First-principles data

We ran SG4 on ScB4N5 (space group I-4m2, no. 119) and found that its volume per atom is 7.1 Å^3/atom.
We ran r2SCAN meta-GGA on Rb4IrO4 (space group C2/m, no. 12) and found that its lattice constant a is 9.689 angstrom, its unit-cell parameter b is 6.519 angstrom, its c is 6.379 angstrom, its crystallographic density D_x is 5.146 g/cc, its mean distance to the closest neighbouring atom is 2.323 angstrom and its lattice parameter β (conventional cell) is 106.7 degrees.
When Cs2MgPbSe2S2 (space group C2, no. 5) is calculated with r²SCAN+SOC, the orientationally averaged effective hole mass (harmonic average) is 0.726 m0 and the ΔE_mix vs. I-42m Cs2MgPbSe4 and I-42m Cs2MgPbS4 is 4.187 meV atom⁻¹.
We ran r2SCAN meta-GGA on chalcopyrite ZnGeAs2 (space group I-42d, no. 122) and found that its volume per atom is 22.5 Å^3/atom. Measurements on it find a volume of 22.40 Å³/atom (diffraction).
When Na2InGaH4 (space group Amm2, no. 38) is calculated with GGA-PBEsol, the orientationally averaged effective hole mass (harmonic average) is 0.241 m0.
We ran r2SCAN meta-GGA on Ag2MnGeS4 (space group I-4, no. 82) and found that its volume per atom is 22.1 Å^3/atom.
When BaMg3La2 (space group P4/mmm) is calculated with sX-LDA, the calculated VBM–CBM gap is 0.00 eV.
We ran HSE12+SOC on PdSi2 (space group Fm-3m, no. 225) (remark: without LO-TO splitting) and found that its ω_max(Γ) is 280 cm⁻¹.
We ran HSE06 hybrid DFT on MgZr3N4 (space group I4/mmm, no. 139) and found that its density of electronic states g(E) within roughly 0.2 eV on either side of the Fermi level is 0.192 states/eV per atom.
When HfTi2Ru3Al6 (space group Imm2, no. 44) is calculated with GGA-PBEsol, the crystallographic density D_x is 7.001 g/cc, the mean distance to the closest neighbouring atom is 2.629 angstrom, the lattice constant a is 4.342 angstrom, the unit-cell parameter b is 13.02 angstrom, the c is 6.203 angstrom and the mean separation ⟨d⟩ between titanium and its 8 closest neighbors is 2.635 angstrom.
When BaTiTa2O8 (space group P-3m1, no. 164) is calculated with GGA-PBEsol (remark: without LO-TO splitting), the ω_max(Γ) is 970 cm⁻¹.
We ran PBEsol+D3(BJ) on Ba2Al3InO8 (space group P3) (remark: doubtful) and found that its orientationally averaged effective hole mass (harmonic average) is 2.540 m0.
We ran rev-vdW-DF2 on fluorite-type SrCl2 (space group Fm-3m) (-1.6% uniaxial strain along [110]) and found that its strain-induced change in total energy is 0.745 meV atom⁻¹ and its axial stress under uniaxial loading (tensile positive) is -0.509 GPa.
When InGaAl3Sb5 (space group Imm2, no. 44) is calculated with r2SCAN meta-GGA, the orientationally averaged effective hole mass (harmonic average) is 0.152 m0.
We ran HSE06 hybrid DFT on Na3MnH6 (space group R-3, no. 148) and found that its volume per atom is 10.8 Å^3/atom.
When LaRhGe3 (space group Fmm2, no. 42) is calculated with r2SCAN meta-GGA, the density of electronic states g(E) within roughly 0.4 eV on either side of the Fermi level is 0.308 states/eV per atom.